Simulation summary

| Formula | Space group | Theory | Result | observed |
|---|---|---|---|---|
| CdAgRhH6 | F-43m | r2SCAN | density 6.732 g/cm³; mean distance to the nearest neighbour 1.822 Å; lattice constant a 6.874 Å; mean distance from the Cd site to its 12 nearest neighbours 2.431 Å | - |
| elpasolite Cs<sub>2</sub>NaLuBr<sub>6</sub> | - | HSE06 | density 4.265 g/cm³; mean distance to the nearest neighbour 3.020 Å; lattice constant a 11.37 Å; mean distance from the Br site to its 2 nearest neighbours 2.842 Å | a = 11.23 Å; Cs2NaLuBr6 (Fm-3m): density 4.3 g/cm³ (Ce-doped) |
| TiSi<sub>3</sub>C<sub>4</sub> | R3m, rhombohedral | r2SCAN | density 3.398 g/cm³; mean distance to the nearest neighbour 1.904 Å; lattice constant a 3.128 Å; lattice constant c 31.17 Å; mean distance from the Ti site to its 4 nearest neighbours 2.005 Å | - |
| MgAl<sub>2</sub>Se<sub>4</sub> | I422, tetragonal | r2SCAN | density 3.948 g/cm³; mean distance to the nearest neighbour 2.494 Å; lattice constant a 7.337 Å; lattice constant c 6.158 Å; mean distance from the Mg site to its 8 nearest neighbours 3.112 Å | - |
| ZrTi<sub>3</sub>Ag<sub>4</sub>In<sub>4</sub> | P-43m, cubic | HSE06 | density 7.338 g/cm³; mean distance to the nearest neighbour 2.731 Å; lattice constant a 6.339 Å; mean distance from Zr to its 4 nearest neighbours 2.787 Å; mean distance from Ti to its 4 nearest neighbours 2.731 Å | - |
| Li<sub>2</sub>SrTe<sub>2</sub> | P-3m1, trigonal | r2SCAN | density 4.099 g/cm³; mean distance to the nearest neighbour 2.909 Å; lattice constant a 4.658 Å; lattice constant c 7.690 Å; mean distance from the Te site to its 4 nearest neighbours 2.835 Å | - |
| HfV<sub>2</sub>S<sub>2</sub>Se<sub>4</sub> | P3m1, trigonal | r2SCAN+rVV10 | density 5.760 g/cm³; mean distance to the nearest neighbour 2.499 Å; lattice constant a 3.506 Å; lattice constant c 17.89 Å; mean distance from the V site to its 6 nearest neighbours 2.491 Å | - |
| LiCo2GaSe4 | I-42m | HSE06 | density 4.627 g/cm³; mean distance to the nearest neighbour 2.439 Å; lattice constant a 5.736 Å; lattice constant c 11.13 Å; mean distance from the Se site to its 4 nearest neighbours 2.460 Å | - |